| crystal | system | method | hole effective mass (harmonic mean over directions) [m₀] | expt. |
|---|---|---|---|---|
| orthorhombic CsPbBr3 | +2% uniaxial deformation along [100] | DFT-PBE | 1.592 | unstrained CsPbBr3 (Pnma): hole mass 0.26 m_e (angle-resolved photoelectron spectroscopy) |